Compound, Space group, System, Functional, Volume [Å³ per atom], lab value
gamma-MoC, P-6m2, +2% biaxial strain in the (0001) plane, r2SCAN+rVV10, 11, -
Pt2CuLi, "Pmmm, #47", -, MACE-MPA-0 (machine-learned potential), 14, -
Al5P2As2Bi, "R3m, #160", -0.5% equibiaxial strain in (0001), optB88-vdW, 24, -
CdF2, "P42/mnm, #136", -, PET-MAD-S 1.6 (machine-learned potential), 15, CdF2 (Fm-3m): volume = 13.03 Å³/atom (diffraction)